Calculated properties

We ran PBEsol on rock-salt lutetium mononitride ((001) plane strained biaxially by +1.6%) and found that its mean atomic volume is 13.3 Å3/atom. In experiments on unstrained LuN (Fm-3m), the volume is 13.53 Å³/atom (diffraction).
We ran PBE on WO3 (space group P4/nmm) and found that its total-energy difference E − E_Pbcm is 5.20 meV atom⁻¹.
We ran LDA on CuCrS2 (space group R3m) (+2% biaxial strain in the (0001) plane) and found that its largest local magnetic moment (spin contribution) is 2.796 μB. Experimentally, unstrained CuCrS2 (R3m) has an ordered moment of 2.37 μB (for Cr, by neutron diffraction).
When sodium manganese dioxide (NaMnO2) (space group P-1, triclinic) (uniaxial strain ∥ [001]: +1%) is calculated with HSE03, the calculated bandgap is 3.73 eV.
We ran PBE+U on KBe3CoF9 (space group P-6c2) and found that its magnetization M is 0.21 μB/atom.
We ran rSCAN on Na2Ca6BiSbO12 (space group R-3, rhombohedral) (at the lattice parameters of Na2Sr6BiSbO12) and found that its calculated direct band gap is 2.141 eV.
When MgLu2TiO6 (space group P4/mmm, tetragonal) is calculated with PW91 (remark: doubtful), the electron effective mass m* is 0.57 m_e.
We ran PBEsol on perovskite-type RbNbO3 (space group Amm2) (-4.5% biaxial strain in the (001) plane) and found that its cell length a is 3.805 Å, its unit-cell edge length b is 5.533 Å, its c is 6.030 Å, its density is 5.922 g/cm3, its average distance from each atom to its closest neighbor is 2.049 Å and its distance from oxygen to the closest atom in its first coordination shell is 1.854 Å. In experiments on RbNbO3 (Amm2), a = 3.991, b = 5.822, c = 5.864 Å (300 K, diffraction, on the paper's own axes).
When Li2MgPb (space group P6_3/mmc, hexagonal) is calculated with r²SCAN, the mean atomic volume is 22.7 Å3/atom. In the lab, Li2MgPb (Fm-3m) shows a volume of 19.49 Å³/atom (diffraction).
When HfZrGe2O8 (space group I-4, tetragonal) ((100) plane strained biaxially by +1%) is calculated with HSE06@PBE, the calculated bandgap is 5.77 eV.
When Cd4HgZnSe6 (space group Cm, monoclinic) (pressure: 4 GPa) is calculated with PBE, the mean atomic volume is 26.8 Å3/atom.
When Sr2HfRuO6 (space group I4/m) (+2% biaxial strain in the (100) plane) is calculated with PW91, the magnetization M is 0.20 μB/atom.
We ran r²SCAN on Cs3Fe2O4 (space group Cmcm) and found that its magnetization M is 0.78 μB/atom.
We ran PBEsol on Cs2PbTe3 (space group Cmcm, orthorhombic) and found that its electronic density of states near the Fermi level (within about 0.4 eV) is 0.297 states/eV per atom.
When HfCr2N3 (space group I4/mmm) is calculated with PBEsol, the formation energy per atom is -0.99 eV/atom.
We ran PW91 on Ba3N (space group P6_3/mcm, hexagonal) (uniaxial strain ∥ [0001]: +0.5%) and found that its electronic density of states near the Fermi level (within about 0.2 eV) is 0.778 states/eV per atom.
We ran MACE-MPA-0 (machine-learned potential) on Ni4GeSi3 (space group P2_1, monoclinic) (pressure: 8 GPa) and found that its mean atomic volume is 11.9 Å3/atom.
We ran PBEsol on Ru5Cu3 (space group Im-3m) and found that its electronic density of states near the Fermi level (within about 0.2 eV) is 1.489 states/eV per atom, its degree of spin polarisation around EF is 48.33 % and its largest local magnetic moment (spin contribution) is 1.159 μB.
We ran HSE06@PBE on TaSbO5 (space group Pm) (+3.6% uniaxial strain along [010], other dimensions held) and found that its calculated direct band gap is 2.594 eV.
When Ga2NP (space group Cm, monoclinic) is calculated with LDA, the mean atomic volume is 15.1 Å3/atom.
We ran PET-MAD-S 1.6 (machine-learned potential) on Sn3Ge4SeTe6 (space group Cm) (-2% biaxial strain in the (001) plane) and found that its mean atomic volume is 29.0 Å3/atom.
We ran PBEsol on zinc metavanadate (ZnV2O6) (space group C2, monoclinic) (uniaxial strain ∥ [001]: +1.5%) (remark: doubtful) and found that its hole effective mass (harmonic mean over directions) is 2.755 m_e.
We ran PW91 on rutile titania and found that its frequency of the lowest Γ-point optical mode (negative values denote imaginary frequencies) is -80.63 cm^-1.
When CSi2O6 (space group C222) is calculated with r²SCAN, the calculated bandgap is 6.68 eV.
When PdReSe4 (space group P3m1, trigonal) (pressure: 1.5 GPa) is calculated with LDA, the magnetization M is 0.15 μB/atom.
We ran GFN1-xTB (tight binding) on Al2GaAs3 (space group I-4m2, tetragonal) ((110) plane strained biaxially by +3%) and found that its mean atomic volume is 23.0 Å3/atom.
When Pt2GeSi (space group Pmn2_1, orthorhombic) (uniaxial strain ∥ [010]: -0.75%) is calculated with PBEsol, the cell length a is 3.645 Å, the unit-cell edge length b is 5.663 Å, the c is 6.006 Å, the density is 13.15 g/cm3, the average distance from each atom to its closest neighbor is 2.454 Å and the distance from germanium to the closest atom in its first coordination shell is 2.490 Å.
We ran PBE+D3 on Cd2Zn6SeS5Te2 (space group Cmm2, orthorhombic) (remark: doubtful) and found that its hole effective mass (harmonic mean over directions) is 0.284 m_e.
When MgCdGe2O6 (space group R3, rhombohedral) is calculated with LDA, the formation energy per atom is -2.12 eV/atom.
We ran GFN1-xTB (tight binding) on Ga4P2AsSb (space group Pmm2) (+2% biaxial strain in the (100) plane, other dimensions held) and found that its elastic strain energy is 8.769 meV atom⁻¹ and its direction-averaged in-plane stress σip (positive for tension) is 2.755 GPa.
When YGa2AlAs4 (space group Pm, monoclinic) is calculated with HSE06@PBE, the calculated bandgap is 0.82 eV.
When W3MoSe8 (space group Imm2, orthorhombic) (biaxially strained by -4.5% in the (010) plane, cell otherwise fixed) is calculated with PET-OMat-S+D3(BJ) (machine-learned potential), the elastic strain energy is 62.76 meV atom⁻¹ and the direction-averaged in-plane stress σip (positive for tension) is -12.31 GPa.